DFT results

formula & space group & case & experiment & functional & calculated energy band gap [eV] \\
\hline
BaAs₂Te₂Se₆(110) surface & P1̄ & t_film = 4.3 Å & - & HSE06 & 1.84 \\
SnGe₂Si₂(001) surface & C2/m & slab thickness 11.0 Å, H-passivated & - & HSE06 & 1.42 \\
Mg₆RhAg(100) surface & I4/mmm & t_film = 11.4 Å & - & PBEsol & 0.00 \\
Ag₄Sn₂Se₅(101̄1) surface & R3̄m & t_film = 3.6 Å & - & HSE06 & 0.00 \\
GeSe & R3̄m & atomically thin sheet, 1-layer slab & GeSe (Pnma): band gap = 1.26 eV (nanostructure, 4 layers, diffuse reflectance) & rVV10 & 2.26 \\
ScInSe₃ & Cmc2₁ & - & - & r2SCANh & 1.46 \\
LaY3HfZr3O14 & R-3m & - & - & HSE06 & 4.79 \\
Ca₃CuN₂O(110) surface & P4/mmm & t_film = 12.3 Å & - & HSE06 & 0.00 \\
Ca₂MgO₃(001) surface & Immm & t_film = 14.6 Å & - & LDA & 2.23 \\
Ni8ZnSi2 & Immm & - & - & HSE06 & 0.00 \\
Mn₄FePtNi₄(110) surface & P4/m & t_film = 9.4 Å & - & HSE06 & 0.00 \\
CuAl₂AsSe₂(100) surface & I4̄m2 & t_film = 3.9 Å & - & HSE06 & 1.82 \\
TiCu3Al2 & P63/mmc & (10-10) surface, 3.5 Å film & - & LDA & 0.00 \\
VGeSb & P4/nmm & - & - & LDA & 0.00 \\
Nb₅Mo₄ & P3̄m1 & - & - & BEEF-vdW & 0.00 \\
YTiIr2Al & I-4m2 & (100) surface, 4.0 Å film & - & SOGGA & 0.00 \\
BaSrTe₂(101̄0) surface & R3̄m & t_film = 8.3 Å & - & PBEsol & 0.69 \\
In₃GaAl₄Sb₇As & Pm & - & - & evGW0@r2SCAN & 0.82 \\
Ca₅PdAu₄ & - & film with its surfaces parallel to the (110) planes, ~8 Å thick & - & HSE06 & 0.00 \\
TiGa₂ & - & film with its surfaces parallel to the (001) planes, thickness ≈ 12 Å, Ge substituted for the outermost Ga & - & HSE06 & 0.00 \\
InGaSb₂ & Pmn2₁ & - & Ga0.5In0.5Sb (alloy, F-43m): band gap = 0.34 eV & HSEsol & 0.32 \\
YAuCuIn(110) surface & F4̄3m & t_film = 9.5 Å & - & HSE06 & 0.00 \\
K₂PuCl₆ & C2/m & - & - & r2SCAN & 0.87 \\
LaPdIn₂(001) surface & Cmcm & t_film = 18.7 Å & - & PBEsol & 0.00 \\